Simulation summary

formula  symmetry  system  functional  remark  result  experiment
CuAlCr4S8  I-4m2  Sb substituting for S (next to 3 Cr and 1 Cu), 1 in 16  SevenNet-0 (machine-learned potential)  -  energy of substitution 2.29 eV  -
HfNbCN  P3m1, No. 156  -  DFT-PBE  -  lattice parameter a 3.127 Å; unit-cell parameter c 5.436 Å  -
aluminium nitride (AlN)  -  sheet  revTPSS  -  electron affinity (EA) 2.22 eV  -
Ge2PBr  Pmn21, No. 31  sheet, 2-layer slab  HSE06@PBE  -  electron affinity (EA) 4.10 eV  -
WSSe  P-3m1, No. 164  sheet, 1-layer-thick film  SCAN  doubtful  electron affinity (EA) 3.37 eV  -
TaWS2Se2  P-6m2, No. 187  neutral antisite S on the Se sublattice (SSe), relative to the pure elements, supercell of 24 atoms  DFT-PBEsol  doubtful: it includes the strain energy of another functional's geometry  defect formation energy -0.74 eV  -
Pb2CdS2Se(10-10) surface  P-3m1, No. 164  d_slab = 10.7 Å  DFT (LDA)  -  theoretical direct band gap 0.761 eV  -
cuprite dicopper oxide  -  O-site Cl (ClO), substituted fraction x = 1/8  DFT-PBE  -  theoretical maximum gap around the Fermi energy 0.463 eV; theoretical energy gap between occupied and unoccupied states 0.000 eV  undoped Cu2O (cuprite, Pn-3m): band gap = 2.1 eV
lead zirconate titanate 50/50 (Pb2ZrTiO6)  P4mm, No. 99  neutral O vacancy (VO) (next to 1 Ti), periodic cell with 30 atoms  LDA+U  doubtful  net spin magnetization integrated over the cell 0.458 μB; largest local magnetic moment (spin contribution) 0.182 μB  -
SrCu2O2  I41/amd, No. 141  -  rigid-ion Morse (force field)  doubtful: it relaxed to a cell whose proportions differ from the given one's by over 8%  atomic volume 13.7 Å³ per atom  -
WMoTe4  -  sheet  HSE06@PBE  -  electron affinity (EA) 3.26 eV  -
molybdenum (Mo)  -  (110) film, approximately 9 Å thick, with Ta on the outermost Mo sites  revPBE  -  theoretical band-gap energy 0.00 eV  -
InTe  R3m  sheet, 2 layers  HSE06@PBE  -  theoretical band-gap energy 1.47 eV  InTe (P63/mmc): band gap = 2.1 eV (film, 1 layer, scanning tunnelling spectroscopy)
rock-salt silver monochloride  Fm-3m, No. 225  -  DFT-PBEsol  -  atomic volume 20.2 Å³ per atom  volume = 21.33 Å³/atom (diffraction)
zinc-blende gallium monophosphide(110) surface  -  d_slab = 7.7 Å  DFT-PBE  -  specific surface energy 0.73 J/m^2  surface energy = 1.9 J/m² (zinc-blende, (110) face)
TiNbGe2  Cmmm, No. 65  -  DFT (LDA)  -  N(E) within ~0.2 eV of EF 0.550 states/eV per atom  -
In4Se3S  Cm, No. 8  sheet, 1-layer-thick film  PBE+D3(BJ)  doubtful  electron affinity (EA) 4.36 eV  -
La3Sc  Imm2, No. 44  Sc-site Hf (HfSc), doped with 11.1% hafnium  DFT (r2SCAN)  doubtful: the cells may differ in a second way, such as a distortion that only some of them made, so their differences needn't come from the stated change  lattice parameter a 3.779 Å; b 11.69 Å; unit-cell parameter c 6.181 Å; mean dopant-site bond length (CN = 12) 3.529 Å  -
In2GaAlO6  P-6m2, No. 187  In-site Pb (PbIn), substituted fraction x = 1/6  DFT-PBEsol  -  energy of substitution 2.58 eV  -
Al2Ga2AsPSb2  Pm, No. 6  neutral Al vacancy (VAl) (next to 1 As and 3 Sb), periodic cell with 32 atoms  rSCAN  -  theoretical energy gap between occupied and unoccupied states 0.000 eV  -
GdLaO3(11-20) surface  P3m1, No. 156  d_slab = 7.6 Å  DFT-PBEsol  -  net spin moment 1.40 μ_B/atom  -
Ta2AgAl5  P4/mmm  neutral Ta-on-Al antisite (next to 8 Al and 4 Ta), 32-atom cell, from the pure elements  DFT-PBE  -  defect formation energy 0.24 eV  -
Ga4P3N  P-43m, No. 215  -  WC  doubtful: it includes the strain energy of another functional's geometry  ΔH_mix relative to GaN (F-43m) and GaP (F-43m) 145.7 meV per atom  -
PbSnSb2(11-20) surface  R3m, No. 160  d_slab = 8.3 Å  DFT-PBEsol  doubtful  N(E) within ~0.2 eV of EF 0.365 states/eV per atom  -